DFT results

* trigonal SnGeSSe3 (P3m1), ε_biax = -2.4% in the (0001) plane: r2SCAN+D3(BJ) volume 23.0 Å³ per atom
* TiSi2O6 (C222), at 2 GPa: PBEsol volume 15.5 Å³ per atom
* trigonal InAl2Sb3 (P3m1), [1-100] axis strained uniaxially by +1%: PBE volume 32.4 Å³ per atom
* BiRuLa2O6 (R3), at 2.5 GPa: PET-OMat-S (machine-learned potential) volume 14.5 Å³ per atom
* In4Ga3As3Sb4 (Cm), at 4.5 GPa: r2SCAN volume 27.4 Å³ per atom
* In7GaAs8 (Pm): LDA volume 26.8 Å³ per atom
* tetragonal Pb2TiSnO6 (I4mm), ε_biax = -0.8% in the (001) plane: r2SCAN volume 13.0 Å³ per atom
* monoclinic CuGaSSe (Cc), P = 2 GPa: PBEsol volume 19.4 Å³ per atom
* V10Sn3Si3 (P-62m), -2.4% biaxial strain in the (10-10) plane: PBEsol volume 14.3 Å³ per atom
* anatase HfO2: MACE-MPA-0 (machine-learned potential) volume 14.2 Å³ per atom [experiment: HfO2 (P21/c): volume = 11.53 Å³/atom (diffraction)]
* trigonal Cd3HgS4 (P3m1): Stillinger-Weber (force field) volume 24.9 Å³ per atom
* Ta2Nb4AsP5 (Imm2), +0.75% biaxial strain in the (001) plane: PET-OMAD-S (machine-learned potential) volume 15.9 Å³ per atom
* GeSi5 (Imm2), +2% uniaxial strain along [001]: CHGNet 0.3.0 (machine-learned potential) volume 21.1 Å³ per atom
* orthorhombic CoPtGeSi (Pmn2_1): PBE volume 14.4 Å³ per atom
* monoclinic Ge2BiSbTe5 (Cm), ε_biax = +0.8% in the (001) plane: PET-MAD-S 1.6 (machine-learned potential) volume 33.1 Å³ per atom
* WMoO6 (P4mm): PBEsol volume 13.9 Å³ per atom